First-principles data

Q: What does DFT-PBEsol give for beta-Si3N4(0001) (5.8 Å film)?
A: The ionization potential is 6.23 eV.

Task: estimate the DFT-PBEsol result for a (010) slab of titanium oxide (TiO2) (No. 62) (3.7 Å film).
Answer: ionization potential 7.84 eV
In experiments on TiO2 (anatase, I41/amd), the ionisation energy is 7.3 eV (valence band maximum relative to vacuum).

Task: estimate the DFT-PBE result for a (100)-oriented film of Cd1 Ge1 Sr1 Te4 (about 13 Å thick (on the ordered crystal's own axes), with S for the outermost Te).
Answer: ionization potential 5.33 eV

Task: estimate the DFT (LDA) result for a sheet of SnGeSSe (Pmc21) (1 layer) (remark: doubtful).
Answer: ionization potential 5.17 eV

Q: What does RPBE give for the (11-20) surface of MgZn4Te5 (R3m) (8.8 Å film)?
A: The ionization potential is 5.29 eV.

Task: estimate the HSE06@PBE result for the (001) surface of ZnAs (Pbca) (7.6 Å film).
Answer: ionization potential 5.14 eV

Task: estimate the DFT-r2SCAN result for an isolated sheet of H4 Mg1 Mn1 O4 (remark: not the ground state).
Answer: ionization potential 2.02 eV

Task: estimate the DFT-PBEsol result for a (0001) slab of CaMg2Bi2 intermetallic (No. 164) (15.2 Å film).
Answer: ionization potential 3.80 eV

Task: estimate the DFT-PBEsol result for the (001) surface of Ta3N5 (Cmcm) (5.1 Å film).
Answer: ionization potential 5.20 eV
Experiment gives Ta3N5 (orthorhombic, Cmcm) an ionisation energy of 6.2 eV (nanostructure, UPS).

Task: estimate the DFT-r2SCAN result for a (001) slab of calcium zinc fluoride (CaZnF4) (No. 88) (11.0 Å film).
Answer: ionization potential 8.64 eV

Q: What does HSE06@PBE give for the (11-20) surface of InAl2P2As (P3m1) (6.0 Å film)?
A: The ionization potential is 5.85 eV.

Task: estimate the DFT (LDA) result for an isolated sheet of S2 Si1 (No. 137) (4 layers).
Answer: ionization potential 5.74 eV

Q: What does DFT (LDA) give for an isolated sheet of Bi3 S2 Sc1 Se2 Te2 (remark: doubtful)?
A: The ionization potential is 6.20 eV.

Task: estimate the DFT-HSE06 result for rock-salt ScN(110) (No. 225) (9.6 Å film).
Answer: ionization potential 3.95 eV

Task: estimate the PBE+D3(BJ) result for the neutral Ge vacancy (VGe) (site 1 of 2) in a sheet of As1 Ge1 Se1 (24-atom cell).
Answer: ionization potential 4.97 eV

Q: What does rev-vdW-DF2 give for an isolated sheet of S1 Se1 Zr1 (No. 164) (4 layers)?
A: The ionization potential is 6.07 eV.

Q: What does DFT-PBEsol give for the (010) surface of SrCaSi (Pnma) (7.3 Å film)?
A: The ionization potential is 3.04 eV.

Q: What does PBE0@PBE give for a (110) slab of sodium lithium gallium arsenide (Na2LiGaAs2) (No. 64) (9.2 Å film)?
A: The ionization potential is 4.81 eV.

Task: estimate the DFT-PBE result for Al3 As1 N1 P1(11-20) (No. 156) (7.3 Å film).
Answer: ionization potential 5.15 eV

Q: What does DFT-PBEsol give for the (001) surface of Ruddlesden-Popper Ba2PbO4 (I4/mmm) (6.6 Å film)?
A: The ionization potential is 3.79 eV.

Q: What does DFT-PBEsol give for monoclinic AlGaO3(100) (No. 12) (17.7 Å film)?
A: The ionization potential is 7.11 eV.

Q: What does DFT-PBE give for La1 N1 O4(110) (No. 141) (10.0 Å film)?
A: The ionization potential is 6.09 eV.

Q: What does PW91 give for an isolated sheet of H2 Ni1 O2 (No. 164) (3 layers)?
A: The ionization potential is 2.45 eV.

Task: estimate the PW91 result for the (110) surface of zinc-blende CdS (F-43m) (12.5 Å film).
Answer: ionization potential 6.04 eV
Experiment gives CdS (phase not stated) an ionisation energy of 6.7 eV (single crystal, (110) face, 1x1 surface).